Au3Cu13 (space group Amm2), Pt-on-Au substitution (PtAu) (next to 2 Au and 10 Cu), 1 in 6; HSE06; density of states within about 0.4 eV of the Fermi level: 0.227 states/eV per atom
Co7IrGe8 (space group R3); HSE06; density of states within about 0.4 eV of the Fermi level: 0.287 states/eV per atom
AgCuAl6 (space group Fm-3m), Pt-on-Cu substitution (PtCu), 1 in 4; r2SCAN (remark: doubtful); density of states within about 0.4 eV of the Fermi level: 0.366 states/eV per atom
wolframite-type magnesium molybdate; r2SCAN+D3(BJ)-ATM; volume: 11 Å³ per atom; vs measured: MgMoO4 (C2/m): volume 13.23 Å³/atom (293 K, diffraction)
Ga8Te5S3 (space group Pm); r2SCAN+D3(BJ); hole mass (harmonic mean over directions): 0.334 m_e
VRuO3 (space group P-1), (010) surface, 16.9 Å film; r2SCAN (remark: doubtful); density of states within about 0.2 eV of the Fermi level: 0.327 states/eV per atom; spin polarisation near the Fermi level: 88.91 %; largest spin moment on one atom: 1.409 μB
cubic diamond (carbon), Be substitutional (BeC), 1 in 54; PBEsol+SOC (remark: doubtful); net spin moment of the cell: 0.301 μB; largest spin moment on one atom: 0.042 μB
Y4ZnGa3 (space group Pmm2), neutral Zn vacancy, 32-atom cell, from the pure elements; HSE06 (remark: doubtful: it includes the strain energy of another functional's geometry); formation energy: 1.6 eV
La (lanthanum), (0001) surface slab, about 15 Å thick; PBEsol; density of states within about 0.2 eV of the Fermi level: 2.436 states/eV per atom
Rb2AgVSe4 (space group Fddd); PBEsol; volume: 30 Å³ per atom; vs measured: volume 30.71 Å³/atom (diffraction)
Cs2GaH4F (space group P4/mmm); HSE06; lattice constant a: 6.226 Å; lattice constant c: 4.268 Å; density: 3.599 g/cm³; mean distance to the nearest neighbour: 2.118 Å; mean distance from F to its 2 nearest neighbours: 2.134 Å
hcp nickel; vdW-DF2; magnetic moment: 0.7 μB per atom; vs measured: Ni (Fm-3m): saturation moment per atom 0.606 μB (extrapolated to 0 K)
CuRh2O4 (space group Fd-3m), neutral Cu vacancy, 28-atom cell, from the pure elements; PBEsol (remark: doubtful); formation energy: 0.8 eV
Sc4Sb3Se (space group Pmm2); r2SCAN; density of states within about 0.4 eV of the Fermi level: 0.376 states/eV per atom
HgZn2O3 (space group Fdd2); PBEsol0; calculated gap between filled and empty levels: 1.440 eV
LaRhGe (space group C2/m), (001) face, 15.6 Å film; HSE06; work function: 2.6 eV
Nb3B4 (space group C2/m), Ta-on-Nb substitution (TaNb) (7-fold site), 1 in 15; r2SCAN; lattice constant a: 4.559 Å; lattice constant b: 14.09 Å; lattice constant c: 3.144 Å; mean distance from the doped site to its 7 nearest neighbours: 2.409 Å; change in volume per atom: -0.097 %
La2Rh3Zn (space group R-3m), neutral Rh vacancy (VRh), 24-atom cell, from the pure elements; PET-MAD-S 1.6 (machine-learned potential); formation energy: 1.9 eV
OsTlO3 (space group R-3), neutral O vacancy, 40-atom cell; PBEsol (remark: doubtful: the cells may be in different spin or electronic states, so their differences needn't come from the stated change); calculated gap between filled and empty levels: 0.037 eV
ZrCr6P4 (space group P-6m2); v2-sregTM; calculated band gap: 0.0 eV
BaAgAuSnSe4 (space group C2), neutral Sn vacancy (VSn), 32-atom cell; DD-r2SCANH; calculated widest gap near the Fermi level: 0.634 eV; net spin moment of the cell: 2 μB; largest spin moment on one atom: 0.281 μB
Co3PtPd2 (space group C2/m), (100) face, 5.5 Å film; r2SCAN+rVV10; magnetic moment: 1.2 μB per atom
SrPdAg4 (space group P-6m2); PBEsol; density of states within about 0.4 eV of the Fermi level: 0.293 states/eV per atom
AlB2N3, ultrathin sheet; HSE06; calculated widest gap near the Fermi level: 4.878 eV; calculated gap between filled and empty levels: 4.878 eV